{"formula": "IrPt2PdSi4", "sg": "Pm", "xc": "r2SCAN meta-GGA", "density of states N(E) averaged over approximately E_F ± 0.2 eV [states/eV per atom]": 0.224}
{"formula": "Ga4Sb3N", "sg": "P-43m", "xc": "LAK", "density of states N(E) averaged over approximately E_F ± 0.2 eV [states/eV per atom]": 0.365}
{"formula": "YZn", "sg": "R-3m", "xc": "r2SCAN meta-GGA", "density of states N(E) averaged over approximately E_F ± 0.2 eV [states/eV per atom]": 0.955, "average Fermi velocity [10⁵ m/s]": 4.378, "polycrystalline shear modulus in the Voigt-Reuss-Hill approximation [GPa]": 24.68, "VRH Young's modulus [GPa]": 64.47, "total energy with respect to the CsCl structure type [meV atom⁻¹]": 245.4, "isotropic Poisson ratio (VRH)": 0.306}
{"formula": "TiRu3Al6", "sg": "Amm2", "case": "(010)-plane biaxial strain: -1%", "xc": "DFT (PBE)", "density of states N(E) averaged over approximately E_F ± 0.2 eV [states/eV per atom]": 0.419}
{"formula": "WNbTe4", "sg": "P-6m2", "case": "at a pressure of 4 GPa", "xc": "rev-vdW-DF2", "density of states N(E) averaged over approximately E_F ± 0.2 eV [states/eV per atom]": 0.588}
{"formula": "WHfS2Se2", "sg": "P3m1", "xc": "DFT-LDA", "density of states N(E) averaged over approximately E_F ± 0.2 eV [states/eV per atom]": 0.169}
{"formula": "GeIn2Te4", "case": "2D sheet, -0.75% in-plane biaxial strain", "xc": "DFT-LDA", "density of states N(E) averaged over approximately E_F ± 0.2 eV [states/eV per atom]": 0.247}
{"formula": "ordered Ni2Ge0.5Si0.5", "sg": "P-6m2", "xc": "r2SCAN meta-GGA", "density of states N(E) averaged over approximately E_F ± 0.2 eV [states/eV per atom]": 0.540}
{"formula": "Nb", "case": "+1.5% biaxial (001) strain at constant perpendicular cell length", "xc": "DFT (PBE)", "density of states N(E) averaged over approximately E_F ± 0.2 eV [states/eV per atom]": 1.591, "average Fermi velocity [10⁵ m/s]": 5.321, "E_strained − E_unstrained [meV atom⁻¹]": 9.178, "mean in-plane normal stress in the tension-positive convention [GPa]": 5.216}
{"formula": "WNiGe", "sg": "P4/nmm", "xc": "RPBE", "density of states N(E) averaged over approximately E_F ± 0.2 eV [states/eV per atom]": 0.374}
{"formula": "HfW2MoN4", "sg": "P3m1", "case": "[1-100]–[11-20] shear strain: +1.5%", "xc": "DFT (PBE)", "density of states N(E) averaged over approximately E_F ± 0.2 eV [states/eV per atom]": 0.355, "E_strained − E_unstrained [meV atom⁻¹]": 1.304, "shear stress component [GPa]": 2.626}
{"formula": "TaMoS4", "sg": "Cm", "case": "+1.5% biaxial strain in the (100) plane, other dimensions held", "xc": "DFT-LDA", "density of states N(E) averaged over approximately E_F ± 0.2 eV [states/eV per atom]": 0.436, "E_strained − E_unstrained [meV atom⁻¹]": 6.697, "mean in-plane normal stress in the tension-positive convention [GPa]": 4.093}
{"formula": "BaTaAu4Al4", "sg": "P4mm", "xc": "r2SCAN meta-GGA", "density of states N(E) averaged over approximately E_F ± 0.2 eV [states/eV per atom]": 0.486}
{"formula": "CuGaTe2", "sg": "R-3m", "case": "keeping the CuAlTe2 lattice", "xc": "DFT (PBEsol)", "density of states N(E) averaged over approximately E_F ± 0.2 eV [states/eV per atom]": 0.571, "average Fermi velocity [10⁵ m/s]": 7.494}
{"formula": "Ag2Cu3NiSn2", "sg": "Amm2", "case": "(001)-plane biaxial strain: +2%", "xc": "PW91", "density of states N(E) averaged over approximately E_F ± 0.2 eV [states/eV per atom]": 0.406}
{"formula": "YRu2P2", "sg": "I4/mmm", "case": "uniaxially strained by +2% along [001], zero transverse strain", "xc": "r2SCAN meta-GGA", "density of states N(E) averaged over approximately E_F ± 0.2 eV [states/eV per atom]": 0.344, "E_strained − E_unstrained [meV atom⁻¹]": 4.170, "longitudinal stress in uniaxial tension (+) or compression (−) [GPa]": 4.074}
{"formula": "Hf2TiC3", "sg": "I4/mmm", "xc": "optB86b-vdW", "density of states N(E) averaged over approximately E_F ± 0.2 eV [states/eV per atom]": 0.139}
{"formula": "B2NAs", "sg": "P-6m2", "case": "on the lattice of B2NP", "xc": "r²SCAN+rVV10", "density of states N(E) averaged over approximately E_F ± 0.2 eV [states/eV per atom]": 0.002}
{"formula": "Ta2NbW2C5", "sg": "R-3m", "case": "at 2.5 GPa", "xc": "DFT (PBE)", "density of states N(E) averaged over approximately E_F ± 0.2 eV [states/eV per atom]": 0.330}
{"formula": "NbZrO4", "sg": "P-4m2", "case": "(110)-plane biaxial strain: -1%", "xc": "DFT (PBEsol)", "density of states N(E) averaged over approximately E_F ± 0.2 eV [states/eV per atom]": 0.634}
{"formula": "TiWGe2Si2", "sg": "C2", "xc": "DFT (PBE)", "density of states N(E) averaged over approximately E_F ± 0.2 eV [states/eV per atom]": 0.410}
{"formula": "CoCu2In", "sg": "P4/mmm", "xc": "DFT (PBEsol)", "remark": "doubtful", "density of states N(E) averaged over approximately E_F ± 0.2 eV [states/eV per atom]": 0.486}
{"formula": "PbSe", "sg": "P63/mmc", "xc": "rev-vdW-DF2", "density of states N(E) averaged over approximately E_F ± 0.2 eV [states/eV per atom]": 0.033, "polycrystalline shear modulus in the Voigt-Reuss-Hill approximation [GPa]": 23.18, "VRH Young's modulus [GPa]": 59.98, "total energy with respect to the NaCl-type structure [meV atom⁻¹]": 53.71, "isotropic Poisson ratio (VRH)": 0.294, "polycrystalline longitudinal elastic wave velocity v_l [km s⁻¹]": 3.150, "observed": "PbSe (Fm-3m): shear modulus 26.2 GPa (isotropic average of measured elastic constants), Young's modulus 64.3 GPa (polycrystal, resonant ultrasound spectroscopy), Poisson's ratio 0.291 (isotropic average of measured elastic constants), longitudinal speed of sound 3200 m/s (300 K, ultrasonic pulse-echo)"}
{"formula": "Re2SSe2Te", "sg": "P3m1", "xc": "r²SCAN+rVV10", "density of states N(E) averaged over approximately E_F ± 0.2 eV [states/eV per atom]": 0.747}